crystal; space group; system; method; remark; result; experiment
GaIn2TeSe2; Cm, monoclinic; -1% uniaxial strain along [100]; HSE06+D3; -; V/N 30.9 Å3/atom; -
Cd4SnS3Se2; C2/m, monoclinic; -; r²SCAN; -; mean distance between the tin site and the 6 closest atoms 2.883 Å; -
Ag5PS4Cl2; Amm2, orthorhombic; -; r2SCAN+D4; -; V/N 21.1 Å3/atom; volume 21.53 Å³/atom (diffraction)
copper tin oxide (CuSnO2); C2/m, monoclinic; -4.5% biaxial strain in the (010) plane; PBEsol+DMFT; -; "largest persistent d-electron local moment in the paramagnet 0.829 μB; largest instantaneous d-shell magnetic moment 0.934 μB"; -
intermetallic TiCu3; Pm-3m, cubic; -; r²SCAN; doubtful; elastic stiffness constant C11 135.2 GPa; -
C5H3IN2O2; P1, triclinic; at 4 GPa; DFT-LDA; doubtful; direction-averaged hole mass m_h (harmonic mean) 0.945 mₑ; -
scandium aluminum niobium oxide (Sc2AlNbO7); Cm, monoclinic; -; r²SCAN; -; median optical transition energy 8.515 eV; -
C4Se6; P2_1/c, monoclinic; -; r2SCAN+D3(BJ); -; median optical transition energy 4.407 eV; -
HfGeO4; Cmmm; -; BEEF-vdW; -; elastic Debye temperature θ_D 559.1 K; -
ScTiCu4In2; P4/mmm; P4/mmm order with 33% unlike pairs; GGA-PBEsol; -; "average DOS within approximately ±0.4 eV of the Fermi level 0.638 states/eV per atom; relative energy vs. the P4/mmm ordering with 100% heteroatomic pairs 165.7 meV/atom"; -
intermetallic PdNi3; I4/mmm, tetragonal; -; r²SCAN; -; net magnetization 0.67 μ_B/atom; Ni0.75Pd0.25 (alloy, Fm-3m): saturation moment per atom 0.59 μB
ordered GaTe0.25Se0.75; Cm, monoclinic; -; PBEsol0; -; calculated min. direct gap 2.089 eV; -
C4H12P10S8; P-1, triclinic; at 2 GPa; HSE06+D3; -; V/N 14.8 Å3/atom; -
CdNa2SiSeS3; Cmm2, orthorhombic; -; r²SCAN; -; V/N 21.6 Å3/atom; -
MgBaSeSO8; R3, rhombohedral; at 2.5 GPa; GGA-PBEsol; -; V/N 12.5 Å3/atom; -
SnGeSe2; Pm; -0.75% uniaxial strain along [010]; r2SCAN+rVV10; -; CBM effective mass 0.34 mₑ; -